1. Bi2FeAlO6 (R3), +0.8% biaxial strain in the (11-20) plane: revTPSS largest spin moment on one atom 3.989 μB
2. orthorhombic ordered YMg1.5Cd2.5 (Amm2, #38): SCAN (remark: doubtful: it includes the strain energy of another functional's geometry) energy of formation -0.19 eV per atom
3. TlGaS2 (P-6m2): PBE+D3(BJ) lowest optical phonon at the zone centre (negative if imaginary) 19.72 cm⁻¹
4. cubic indium mononitride (F-43m, #216), (001) plane strained biaxially by -1.5%: GFN1-xTB (tight binding) volume 17.2 Å³ per atom [observed: unstrained InN (P63mc): volume = 15.39 Å³/atom (diffraction)]
5. wurtzite BeO (P63mc): GW (G0W0@PBE) calculated band gap 10.32 eV [observed: band gap = 10.6 eV]
6. monoclinic silicon(IV) oxide (C2, #5), [010] axis strained uniaxially by -3%: DFT (PBEsol) calculated smallest direct gap 5.781 eV [observed: unstrained SiO2 (P42/mnm): optical gap = 8.75 eV (single crystal, 290 K, optical absorption threshold)]
7. trigonal ZnCdMgS3 (P3m1, #156): WC energy of formation -0.94 eV per atom
8. trigonal NiMnSe2 (P-3m1, #164): DFT (PBEsol) density 7.122 g/cm³, mean distance to the nearest neighbour 2.493 Å, lattice constant a 3.637 Å, lattice constant c 5.528 Å, mean distance from the Mn site to its 8 nearest neighbours 2.609 Å
9. calcite-type manganous carbonate, (0001) plane strained biaxially by -3%: DFT (PBE) volume 10.2 Å³ per atom [observed: unstrained MnCO3 (R-3c): volume = 10.32 Å³/atom (diffraction)]
10. BN (P-6m2), -1% biaxial strain in the (0001) plane: r2SCAN+rVV10 (remark: doubtful) hole mass (harmonic mean over directions) 0.918 m_e
11. tetragonal TiNbBa2O6 (P4/mmm, #123): r2SCAN meta-GGA density of states within about 0.2 eV of the Fermi level 0.203 states/eV per atom
12. hexagonal AgK5Te3 (P-62m, #189): WC calculated band gap 1.16 eV
13. LiAlSn2O6 (P4/mmm): DFT (PBEsol) energy of formation -1.37 eV per atom
14. orthorhombic W3NbSe8 (Imm2, #44), (010) plane strained biaxially by -2%: PBE+D3(BJ) lattice constant a 3.251 Å, lattice constant b 25.51 Å, lattice constant c 5.631 Å, density 9.077 g/cm³, mean distance to the nearest neighbour 2.532 Å, shortest distance from Se to its first shell of neighbours 2.524 Å
15. HfSnSi2O8 (Pm), +2% biaxial strain in the (001) plane: CHGNet 0.3.0+D3(BJ) (machine-learned potential) energy relative to the unstrained cell 6.625 meV/atom, mean in-plane stress, positive in tension 5.563 GPa
16. hexagonal Ni6TaZr6B8 (P6/m, #175): DFT (PBE) volume 11.9 Å³ per atom
17. rhombohedral Li5NCl2 (R-3m, #166): HSE06 hybrid DFT calculated smallest direct gap 3.200 eV
18. ZrTi (Pm-3m): r2SCAN meta-GGA calculated band gap 0.00 eV
19. monoclinic AlSc5N6 (C2/m, #12), [100] axis strained uniaxially by +2.25%: PET-OMAD-S+D3(BJ) (machine-learned potential) energy relative to the unstrained cell 6.496 meV/atom, uniaxial stress, positive in tension 8.865 GPa
20. MgGeAs2 (P3m1): PET-OMAD-S (machine-learned potential) energy of formation -0.12 eV per atom
21. rhombohedral ZnPbS2 (R3m, #160): DFT (PBE) density 5.179 g/cm³, mean distance to the nearest neighbour 2.488 Å, lattice constant a 3.955 Å, lattice constant c 23.91 Å, mean distance from the Zn site to its 4 nearest neighbours 2.396 Å
22. Pb2Zn2S3Te (P3m1): PET-OMat-S (machine-learned potential) (remark: without LO-TO splitting) top optical phonon 266 cm⁻¹
23. trigonal GaScAlN3 (P3m1, #156): DFT (PBE) density 5.120 g/cm³, mean distance to the nearest neighbour 2.125 Å, lattice constant a 3.051 Å, lattice constant c 7.392 Å, mean distance from the Al site to its 6 nearest neighbours 2.097 Å
24. hexagonal ordered W0.5Mo0.5Se2 (P-6m2, #187): TASK mean electron mass 0.54 electron masses